Calculated properties

- perovskite cesium calcium fluoride: WC atomic volume 17.8 A^3/atom
- RuIrAgMo in P3m1: DFT-LDA atomic volume 14.5 A^3/atom
- ferroelectric lithium niobate, pressurized to 8 GPa: LAK atomic volume 10.3 A^3/atom; vs measured: LiNbO3 (R3c) at ambient pressure: volume = 10.62 Å³/atom (293 K, diffraction)
- alpha-Sn in Fd-3m: DFT (PBEsol) atomic volume 34.8 A^3/atom; vs measured: volume = 34.19 Å³/atom (diffraction)